Simulation summary

TaSi<sub>5</sub>Ge<sub>6</sub> (space group P-4m2, no. 115) (under 6 GPa pressure) was studied in vdW-DF, where its volume equals 22.2 Å³ per atom.
KNa<sub>4</sub>CoO<sub>4</sub> (space group Pmn2<sub>1</sub>, no. 31) was studied in PBE+U, where its volume equals 15.0 Å³ per atom.
Within PET-MAD-S 1.6 (machine-learned potential), Ta5MoC6 (space group P-3m1) is found to have a bulk modulus of 263 GPa.
BaCuF<sub>4</sub> (space group Cmc2<sub>1</sub>, no. 36) was studied in rSCAN, where its largest spin moment on one atom equals 0.779 μB.
Within GGA-PBEsol, PbSiGe<sub>2</sub> (space group P3m1, no. 156) is found to have an energy of formation of 0.25 eV per atom.
Ga2AlAs3 (space group Imm2) was studied in revPBE, where its lowest optical phonon at the zone centre (negative if imaginary) equals 74.55 cm⁻¹.
Within WC, LiBeAs (space group P4/nmm, no. 129) (-1% [100] uniaxial strain) is found to have a hole mass (harmonic mean over directions) of 0.279 m_e, an energy relative to the unstrained cell of 0.785 meV/atom and a uniaxial stress, positive in tension of -1.784 GPa.
InGaSeTe (space group P4mm, no. 99) was studied in WC, where its mean Fermi velocity equals 8.072 10⁵ m/s.
Pb<sub>4</sub>FeTaO<sub>8</sub> (space group Cmmm, no. 65) was studied in GGA-PBEsol (remark: doubtful), where its net moment equals 0.13 μB per atom.
NbWS<sub>2</sub>Se<sub>2</sub> (space group P-6m2, no. 187) was studied in GFN1-xTB (tight binding) (remark: without LO-TO splitting), where its top optical phonon equals 433 cm⁻¹.
Within PBE+D3(BJ), MoVS<sub>4</sub> (space group P-6m2, no. 187) is found to have a lattice constant a of 3.144 Å, a lattice constant c of 11.82 Å, a density of 4.515 g/cm³, a mean distance to the nearest neighbour of 2.369 Å, a shortest distance from S to its first shell of neighbours of 2.342 Å and a longest distance from S to its first shell of neighbours of 2.397 Å.
Within EAM (force field), Fe<sub>9</sub>PtPd<sub>2</sub> (space group P4/mmm, no. 123) is found to have a lowest optical phonon at the zone centre (negative if imaginary) of 76.64 cm⁻¹.
matlockite-type BaFCl was studied in WC, where its calculated band gap equals 5.29 eV.
GaAlSb<sub>2</sub> (space group Cm, no. 8) ((001) plane strained biaxially by +2.4%) was studied in PET-MAD-S 1.6 (machine-learned potential), where its volume equals 30.1 Å³ per atom.
PbSb<sub>2</sub>Te<sub>4</sub> (space group R-3m, no. 166) ((0001) plane strained biaxially by +3%) was studied in rev-vdW-DF2, where its energy relative to the unstrained cell equals 11.13 meV/atom and its mean in-plane stress, positive in tension equals 1.745 GPa.
Within r²SCAN, rock-salt gallium monoarsenide (space group Fm-3m, no. 225) is found to have an energy of formation of -0.06 eV per atom. Measurements on GaAs (F-43m) find a formation enthalpy of -17 kcal/mol (298 K).
zinc germanium dinitride (space group R-3m, no. 166) was studied in PET-OMat-S (machine-learned potential), where its energy of formation equals 0.18 eV per atom.
CuYS<sub>2</sub> (space group I-42d, no. 122) was studied in PET-MAD-S 1.6 (machine-learned potential), where its lowest optical phonon at the zone centre (negative if imaginary) equals 46.88 cm⁻¹.
Within GGA-PBEsol, rock-salt LaP (space group Fm-3m) (-1.2% biaxial strain in the (001) plane) is found to have a volume of 26.2 Å³ per atom. When unstrained LaP (Fm-3m) is measured, the volume is 27.34 Å³/atom (diffraction).
Within PBE0, 1T-hafnium(IV) sulfide (space group P-3m1, no. 164) ((0001) plane strained biaxially by +3%) is found to have a calculated smallest direct gap of 3.250 eV.
Within GGA-PBEsol, KLaHf<sub>2</sub>O<sub>6</sub> (space group P4/mmm, no. 123) is found to have a bulk modulus of 179 GPa.
Within DFT-LDA, KNa2BN2 (space group I4/mmm) is found to have an energy of formation of -0.70 eV per atom.
Within GGA-PBE, ZrVPt<sub>2</sub>Si<sub>2</sub> (space group Pmn2<sub>1</sub>, no. 31) (FM state) is found to have a net moment of 0.17 μB per atom.
Within GGA-PBEsol, Ta<sub>5</sub>Nb (space group P2/m, no. 10) (-1.2% [001] uniaxial strain) is found to have a longest distance from Ta to its first shell of neighbours of 3.307 Å and a mean transverse strain of 0.417 %.